{"formula": "NbSSe", "sg": "P6_3mc", "case": "nanosheet, layer number N = 1", "xc": "r2SCAN", "calculated band gap [eV]": 0.0}
{"formula": "hexagonal diamond Si", "sg": "P63/mmc", "case": "(11-20) surface, 7.6 Å film, hydrogen-capped", "xc": "PW91", "calculated band gap [eV]": 1.8, "measured": "bulk Si (4-layer polytype, P63/mmc): band gap = 1.2 eV (optical transmission)"}
{"formula": "AlPb", "sg": "C2/m", "xc": "PBEsol", "calculated band gap [eV]": 0.0}
{"formula": "(010) orthorhombic BiF3 surface", "case": "7.2 Å thick layer", "xc": "PBE+D3", "calculated band gap [eV]": 4.4}
{"formula": "(110) Li2AuGa surface", "sg": "F-43m", "case": "8.7 Å thick layer", "xc": "PBE+rVV10L", "calculated band gap [eV]": 0.0}
{"formula": "(11-20) CaCd2As2 surface", "sg": "P-3m1", "case": "4.5 Å thick layer", "xc": "PW91", "calculated band gap [eV]": 1.1}
{"formula": "SrSnP", "case": "(100)-cut slab, about 9 Å thick, orientation given in the ordered crystal's axes, with antimony in place of the outermost tin", "xc": "PBE+SOC", "calculated band gap [eV]": 0.0}
{"formula": "CrBr3", "case": "nanosheet", "xc": "HSEsol", "calculated band gap [eV]": 3.2}
{"formula": "ordered YScHf0.5Zr0.5O5", "sg": "Cm", "xc": "HSE06", "calculated band gap [eV]": 6.2}
{"formula": "(010) TiSi surface", "sg": "Cmmm", "case": "4.1 Å thick layer", "xc": "LDA", "calculated band gap [eV]": 0.0, "measured": "bulk TiSi (Pnma): band gap = 0 eV (metallic, no gap)"}
{"formula": "ordered In0.375Ga0.25Al0.375N", "sg": "Cm", "xc": "r2SCAN", "calculated band gap [eV]": 1.3}
{"formula": "BaSrF4", "sg": "R-3m", "case": "(11-20) surface, 8.6 Å film", "xc": "HSE06@PBE", "calculated band gap [eV]": 7.4}
{"formula": "10H-PbI2", "sg": "P3m1", "case": "nanosheet, N = 3 layers", "xc": "PBE+D3(BJ)", "calculated band gap [eV]": 2.3, "measured": "PbI2 (R-3m): band gap = 2.98 eV (film, 1 layer, scanning tunnelling spectroscopy)"}
{"formula": "CuPt-ordered In0.5Al0.5P", "sg": "R3m", "xc": "HSE06@PBE", "calculated band gap [eV]": 2.1, "measured": "In0.5Al0.5P (alloy, F-43m): smallest direct gap = 2.61 eV (film, 6e+17 carriers per cm³, p-type cladding layer in laser structure, photoreflectance)"}
{"formula": "D022-TiGa3", "sg": "I4/mmm", "case": "(100) surface, 7.6 Å film", "xc": "r2SCAN", "calculated band gap [eV]": 0.0, "measured": "bulk TiGa3 (tetragonal, I4/mmm): band gap = 0 eV (a metal, no gap)"}
{"formula": "2H-WSSe", "sg": "P63mc", "case": "sheet, 3 layers", "xc": "r2SCAN+D3(BJ)", "calculated band gap [eV]": 0.4, "measured": "WSSe (P3m1): optical gap = 1.84 eV (film, 1 layer, photoluminescence band centre)"}